DFT results

When SrB5C (space group P4mm, no. 99) is calculated with DFT (r2SCAN), the total magnetic moment per atom is 0.00 μB/atom.

When BaRe2Os2B4 (space group P-4, no. 81) is calculated with DFT (r2SCAN), the total magnetic moment per atom is 0.00 μB/atom.

When Zr3B4Se (space group P-6m2, no. 187) (spin-orbit: if heavy) is calculated with phonons alone in r2SCAN, at 300 K, the phonon-limited electrical resistivity at 300 K (r2SCAN, including any spin-orbit correction) is 11.94 uOhm cm and the electronic mean free path ℓ at T = 300 K from r²SCAN, with any spin–orbit coupling correction included is 28.1 nm.

When TeO2 (space group P-42_1m, no. 113) is calculated with DFT (r2SCAN), the bulk elastic modulus is 33 GPa. Measurements on TeO2 (P43212) find a bulk modulus of 45.3 GPa (single crystal, 303 K, resonant ultrasound spectroscopy).